Simulation summary

* CuAgIn4 [P4/mmm]: HSEsol (remark: without LO-TO splitting) top optical phonon 171 cm⁻¹
* Ag2AsCl6K [R-3, No. 148]: DFT-PBEsol (remark: without LO-TO splitting) top optical phonon 254 cm⁻¹
* Rh2O3(II)-type indium(III) oxide, +1.5% uniaxial strain along [010], other dimensions held: DFT-r2SCAN (remark: without LO-TO splitting) top optical phonon 607 cm⁻¹ [observed: In2O3 (Ia-3): highest zone-centre phonon = 636 cm⁻¹ (at 10 K, by Raman spectroscopy, on a single crystal)]
* HfNb2O7 [Pa-3, No. 205], at 2 GPa: DFT-r2SCAN (remark: without LO-TO splitting) top optical phonon 1012 cm⁻¹
* AuCa4Cu [I422, No. 97]: DFT-r2SCAN (remark: without LO-TO splitting) top optical phonon 195 cm⁻¹
* Ca3F2Sn [Cmcm, No. 63], +1.6% biaxial strain in the (001) plane: DFT-PBEsol (remark: without LO-TO splitting) top optical phonon 399 cm⁻¹
* FeGaRhZr [F-43m, No. 216], at 9 GPa: DFT-PBEsol (remark: without LO-TO splitting) top optical phonon 245 cm⁻¹
* BaCaBeSb2 [Cmc21], at 1.5 GPa: PET-MAD-S 1.6+D3(BJ) (machine-learned potential) (remark: without LO-TO splitting) top optical phonon 388 cm⁻¹